DFT results

Task: estimate the RPBE result for TiSi2(010) surface in Immm, orthorhombic (5.1 Å film).
Answer: computed band gap 0.00 eV
Experimentally, bulk TiSi2 (face-centred orthorhombic, Fddd) has a band gap of 0 eV (a metal, no gap).

Q: What does vdW-DF-cx give for L12-ordered Fe3Pt(111) surface (4.3 Å film)?
A: The computed band gap is 0.00 eV.

Task: estimate the DFT-r2SCAN result for a sheet of CrGaS2Br2 in Pmm2 (2 layers).
Answer: computed band gap 0.98 eV

Q: What does GLLB-SC give for a 2D sheet of alpha-MoTe2 (1 layer)?
A: The computed band gap is 1.55 eV.
When MoTe2 (P63/mmc) is measured, the optical gap is 1.19 eV (film, 1 layer, 2 K, photoluminescence).